When GdCo3B2 (space group P6/mmm) (-3% axial strain in the [0001] direction) is calculated with SevenNet-l3i5 (machine-learned potential), the V/N is 11.0 Å³/atom. When unstrained GdCo3B2 (P6/mmm) is measured, the volume is 11.15 Å³/atom (diffraction).
When diamond cubic Si (space group Fd-3m) is calculated with DFT-PBEsol (remark: without LO-TO splitting), the top zone-centre optical mode is 508 1/cm. In the lab, it shows a highest zone-centre phonon of 520.2 cm⁻¹ (diamond, single crystal, 298 K, Raman scattering).
When cubic SrNbO3 is calculated with DFT-PBEsol, the V/N is 13.0 Å³/atom. When SrNbO3 (Pnma) is measured, the volume is 13.07 Å³/atom (diffraction).
When LiNbO3 (space group P4mm) is calculated with DFT-PBE, the V/N is 12.9 Å³/atom. When LiNbO3 (R3c) is measured, the volume is 10.62 Å³/atom (300 K, diffraction).
We ran DFT (LDA) on TaNbN2 (space group P2/m) and found that its a is 5.349 Å, its unit-cell edge length b is 3.083 Å, its c lattice constant is 7.541 Å, its D_calc is 12.09 g/cm³, its average nearest-neighbor distance is 2.151 Å and its lattice parameter β (conventional cell) is 90.03 deg.
When TlBiCr2O6 (space group Pmm2) (using the TlBiMo2O6 cell parameters) is calculated with TPSS, the calculated VBM–CBM gap is 0.00 eV.
When SnZnO2 (space group C2/m) is calculated with rev-vdW-DF2, the ΔEf is -1.28 eV/atom.
We ran DFT-PBE on HgMnS2 (space group P3m1) (remark: not the ground state) and found that its ΔEf is -0.32 eV/atom.
When IrRh3 (space group P-6m2) is calculated with DFT-PBEsol, the N(EF) is 1.269 states/eV per atom.
When MnNiB2P2 (space group Pm) is calculated with DFT-PBE, the N(E) within ~0.2 eV of EF is 0.320 states/eV per atom, the spin polarisation near the Fermi level is -10.03 % and the max. atomic spin moment ms is 1.941 μ_B.
We ran revPBE on a 2D sheet of NiSnO2Cl2 (remark: doubtful) and found that its vacuum work function is 4.91 eV.
When Si2N2O (space group Cmc21) (+2% axial strain in the [100] direction) is calculated with PET-MAD-S 1.6+D3(BJ) (machine-learned potential), the E_strain is 4.066 meV per atom and the stress along the uniaxial loading direction (positive for tension) is 5.582 GPa.